First-principles data

When orthorhombic Mg4Co6O13 (Fmm2) is calculated with PBE+U, the net magnetic moment μ is 0.0 μ_B/atom. When MgMnBi (F-43m) is calculated with PBE, the net magnetic moment μ is 1.3 μ_B/atom. When tetragonal TmZrSb (I4/mmm) is calculated with PBEsol, the net magnetic moment μ is 0.4 μ_B/atom. When GdRu4Sn6 (I-42m) is calculated with PBE+U, the net magnetic moment μ is 0.0 μ_B/atom. We ran PBE on PbVO3 (P4mm) and found that its net magnetic moment μ is 0.0 μ_B/atom. We ran PBE on Lu2CoC4 (Ibam) and found that its net magnetic moment μ is 0.1 μ_B/atom. We ran PBE on cubic CaRuO3 (under an applied pressure of 2.5 GPa) and found that its net magnetic moment μ is 0.3 μ_B/atom. When NiCrO4 (Cmcm) (+1% uniaxial strain along [100], other dimensions held) is calculated with r2SCAN, the net magnetic moment μ is 0.3 μ_B/atom. We ran PBEsol on tetragonal Fe3Ni2 (I4/mmm) (remark: doubtful) and found that its net magnetic moment μ is 1.8 μ_B/atom. Experimentally, Fe0.6Ni0.4 (alloy, Fm-3m) has a saturation moment per atom of 1.78 μB (magnetisation). We ran PBE on tetragonal FePt2Ni9 (P4/mmm) ([001] axis strained by +2%, remaining dimensions unchanged) and found that its net magnetic moment μ is 0.8 μ_B/atom. We ran PBE+U on triclinic CsCoP3O9 (P1) and found that its net magnetic moment μ is 0.0 μ_B/atom. We ran HSE06 on trigonal LaYV2O6 (P-3m1) (magnetic ordering: ferromagnetic) and found that its net magnetic moment μ is 0.4 μ_B/atom. We ran LDA on orthorhombic MnGe3S2Se2 (Imm2) (biaxial ε∥ = +3%, (001) plane) and found that its net magnetic moment μ is 0.6 μ_B/atom. When orthorhombic CoCu3 (Cmmm) (biaxial ε∥ = +3%, (001) plane) is calculated with PBE, the net magnetic moment μ is 0.3 μ_B/atom. We ran r2SCAN on a 2D slab of CuF2 and found that its net magnetic moment μ is 0.3 μ_B/atom. When Sb2MnFeO6 (R3) (+2% uniaxial strain along [0001]) is calculated with PBEsol, the net magnetic moment μ is 0.1 μ_B/atom.